## ordered Cd₀.₅Zn₀.₅O [Pmc2₁], +1% [100] uniaxial strain
PW91 results
atomic volume: 14.2 A^3/atom

## MgPbSSe [P3m1]
PET-MAD-S 1.6 (machine-learned potential) results
atomic volume: 30.6 A^3/atom

## FeSrO₂ [P4/mmm], ε_biax = +1.6% in the (001) plane
PBEsol results
atomic volume: 13.0 A^3/atom
experimental value: unstrained FeSrO2 (P4/mmm): volume = 13.84 Å³/atom (diffraction)

## W2MoSi6 [C222], +0.5% biaxial strain in the (001) plane
PET-OMAD-S (machine-learned potential) results
atomic volume: 13.4 A^3/atom

## GaAlN2 [P3m1]
PET-MAD-S 1.6 (machine-learned potential) results
atomic volume: 10.9 A^3/atom

## Mo₃VGe₄Si₄ [Imm2]
revTPSS results
atomic volume: 13.9 A^3/atom

## ordered CdSe₀.₅Te₀.₅ [P3m1]
SCAN results
atomic volume: 31.5 A^3/atom

## beta-quartz silica, +0.5% [112̄0] uniaxial strain
non-SCC DFTB (tight binding) results
atomic volume: 13.0 A^3/atom
experimental value: unstrained SiO2 (P6222): volume = 13.23 Å³/atom (diffraction)

## beta-Mg3As2 [P-3m1]
r2SCAN results
atomic volume: 21.2 A^3/atom
experimental value: Mg3As2 (Pn-3m): volume = 22.70 Å³/atom (diffraction)

## ordered Mg₀.₂₅Cd₀.₅Zn₀.₂₅S [P3m1], +1% [11̄00] uniaxial strain
PET-OMat-S (machine-learned potential) results
atomic volume: 24.0 A^3/atom

## B1 gallium phosphide
GFN1-xTB (tight binding) results
atomic volume: 18.6 A^3/atom
experimental value: GaP (F-43m): volume = 20.24 Å³/atom (diffraction)

## WTaSe₂S₂ [P3m1]
PBE+D3(BJ) results
atomic volume: 19.3 A^3/atom

## Al₂YLaO₆ [P4/mmm], external pressure of 1.5 GPa
PET-OMat-S (machine-learned potential) results
atomic volume: 10.6 A^3/atom

## SiTi [I4̄m2]
r2SCAN results
atomic volume: 15.9 A^3/atom

## GaTi₃N₄ [Pm3̄m]
PBE results
atomic volume: 9.8 A^3/atom

## ReMoSe₄ [P2₁/m]
optB88-vdW results
atomic volume: 21.8 A^3/atom